First-principles data

crystal	symmetry	system	functional	remark	result	measured
Sn$_{2}$In$_{2}$Sr$_{3}$	Immm, no. 71	(1 0 0) facet, 11.4 Å thick	r²SCAN	-	mean NN distance 3.134 Å; slab thickness d between the centres of the outermost atoms 9.720 Å; closest atom–atom distance 2.735 Å	-
Zn$_{4}$HgS$_{4}$Se	Cm, no. 8	V$_\text{Zn}^{×}$ defect (site 4 of 4), 30-atom simulation cell	HSE	doubtful	net spin magnetization integrated over the cell 0.500 μB; maximum spin magnetic moment on a single atom 0.089 μB	-
Al$_{4}$CuCo$_{2}$Ru	R$\bar{3}$m, no. 166	V$_\text{Al}^{×}$ defect (next to 4 Co, 3 Cu and 1 Ru), 32-atom simulation cell	r²SCAN	-	average nearest-neighbor outward relaxation at the defect site -0.049 Å; largest atomic shift in the host crystal 0.091 Å	-
Ti2Ag5	I4/mmm	(110) surface, 10.2 Å film	r²SCAN	-	vacuum work function 3.95 eV	-
Ti2BN	Cmcm	neutral B-on-N antisite, 32-atom cell	r2SCAN+rVV10	-	electronic density of states near the Fermi level (within about 0.4 eV) 0.328 states/eV per atom	-
Cu$_{4}$TiMg	F$\bar{4}$3m, no. 216	Zr$_\text{Ti}$ defect, 1 out of 4	r2SCAN+SOC	-	ΔE$_{sub}$ -0.53 eV	-
Fe$_{3}$CaO$_{5}$	Cmcm, no. 63	-	PET-OMat-S (machine-learned potential)	-	mean atomic volume 11.1 Å3/atom	volume 10.62 Å³/atom (diffraction)
ilmenite-type zinc metatitanate	R$\bar{3}$, no. 148	Au$_\text{Zn}$ defect, 1 out of 8	r²SCAN	-	net spin magnetization integrated over the cell 1 μB; maximum spin magnetic moment on a single atom 0.494 μB	-